First-principles data

Formula & Space group & System & Method & Remark & Result & lab value \\
\hline
NiCuAl$_{2}$ & P4/mmm, #123 & under biaxial strain of +4.5% in the (001) plane, other dimensions fixed & PET-OMAD-S (machine-learned potential) & - & lowest optical phonon at the zone centre (negative if imaginary) 123.6 cm⁻¹ & - \\
CdGeBr$_{6}$ & - & nanosheet & PBEsol & - & mean distance to the nearest neighbour 2.527 Å; height between the outermost atoms 2.955 Å; lattice constant a 6.661 Å; mean distance from the Br site to its 2 nearest neighbours 2.621 Å & - \\
Ba$_{2}$LaAg$_{5}$S$_{6}$ & C2/m, #12 & (001)-plane biaxial strain: +2.4% & HSE06@PBE & - & theoretical smallest direct gap 2.635 eV & - \\
Cd$_{3}$ZnBr$_{8}$ & - & nanosheet & HSE06@PBE & - & electron affinity 3.10 eV & - \\
cubic SrRuO$_{3}$ & Pm-3m, #221 & at 5 gigapascals & r2SCAN+rVV10 & doubtful: it includes the strain energy of another functional's geometry & enthalpy relative to the Cmcm structure 2.120 meV/atom & - \\
Y$_{6}$InGaN$_{8}$ & C2/m, #12 & ε_[010] = +1.6%, uniaxial & LDA & - & volume 13.3 Å³/atom & - \\
beta-Si$_{3}$N$_{4}$ & - & ε_[1-100] = -1%, uniaxial & GFN1-xTB (tight binding) & without LO-TO splitting & highest zone-center phonon 855 cm-1 & unstrained Si3N4 (beta, P63/m): highest zone-centre phonon = 1045 cm⁻¹ (ceramic, 300 K, micro-Raman) \\
NiHgSn$_{4}$ & P4/mmm, #123 & at 6 gigapascals & LDA & - & density of states within about 0.2 eV of the Fermi level 0.543 states/eV per atom & - \\
In$_{2}$Al$_{8}$P$_{5}$Sb$_{5}$ & Cm, #8 & - & r2SCAN & - & electron effective mass 0.37 m_e & - \\
InAlGe & P63/mmc & - & PET-OMat-S (machine-learned potential) & doubtful: it relaxed to a cell whose proportions differ from the given one's by over 8% & elastic constant C44 7.23 GPa; Poisson's ratio (Hill average) 0.401; longitudinal speed of sound in a polycrystal 3.071 km/s; transverse speed of sound in a polycrystal 1.246 km/s; elastic Debye temperature 146.4 K & - \\
NbMo$_{3}$S$_{4}$Se$_{4}$ & P3m1, #156 & - & PBE & doubtful: it includes the strain energy of another functional's geometry & formation energy -0.79 eV/atom & - \\
SiC & Cm & - & r2SCAN & - & density 3.127 g/cm³; mean distance to the nearest neighbour 1.806 Å; lattice constant a 16.47 Å; lattice constant b 3.019 Å; lattice constant c 4.435 Å; β of the conventional cell 105.1 ° & SiC (6H, P63mc): density = 3.22 g/cm³ (ceramic, commercial pressure-densified, proprietary additives) \\
cubic perovskite KCaCl$_{3}$ & - & - & PBE & doubtful & hole mass (harmonic mean over directions) 1.884 m_e & - \\
CoFe & Pm-3m, #221 & at 6 gigapascals & PBEsol & - & spin polarisation near the Fermi level -62.01 %; largest spin moment on one atom 2.708 μB & CoFe (ordered CsCl type, Pm-3m) at ambient pressure: ordered moment = 3.05 μB (for Fe, approximate) \\
CaPd$_{2}$As$_{2}$ & I4/mmm, #139 & - & PET-MAD-S 1.6 (machine-learned potential) & - & volume 18.9 Å³/atom & - \\
InCr$_{3}$O$_{4}$Cl$_{4}$ & - & nanosheet, +0.75% equibiaxial in-plane strain & PET-OMat-S (machine-learned potential) & - & energy relative to the unstrained cell 1.152 meV/atom; mean in-plane stress, positive in tension 1.090 N/m & - \\
Sn$_{2}$Mo$_{2}$SSe$_{7}$ & P3m1, #156 & (11-20)-plane biaxial strain: +1.6% & rev-vdW-DF2 & - & density of states within about 0.4 eV of the Fermi level 0.388 states/eV per atom; energy relative to the unstrained cell 2.718 meV/atom; mean in-plane stress, positive in tension 1.140 GPa & - \\
RuPd2NiSi4 & Pm & - & PBE & - & volume 14.0 Å³/atom & - \\
Ta2MoCo9 & R-3m & +1.6% uniaxial strain along [0001], other dimensions held & r2SCAN & - & density of states within about 0.4 eV of the Fermi level 0.851 states/eV per atom & - \\
Mo3InTe3 & P63/m & +2% uniaxial strain along [11-20], other dimensions held & PBE & without LO-TO splitting & highest zone-center phonon 268 cm-1 & - \\
ScIn$_{3}$N$_{4}$ & Pm-3m, #221 & (001)-plane biaxial strain: -1.5% & PBE & - & energy relative to the unstrained cell 5.090 meV/atom; mean in-plane stress, positive in tension -4.455 GPa & - \\
rock-salt VC & Fm-3m, #225 & (001)-plane biaxial strain: -0.8% & PBEsol & - & volume 8.7 Å³/atom & unstrained VC (Fm-3m): volume = 9.14 Å³/atom (diffraction) \\
ScIn$_{3}$B$_{3}$ & R3m, #160 & - & PBEsol & - & lattice constant a 8.631 Å; lattice constant c 6.609 Å; density 4.929 g/cm³; mean distance to the nearest neighbour 2.018 Å; shortest distance from In to its first shell of neighbours 2.228 Å; longest distance from In to its first shell of neighbours 2.441 Å & - \\
IrNiGeSi & Pmn21 & - & PET-OMat-S (machine-learned potential) & - & formation energy -0.44 eV/atom & - \\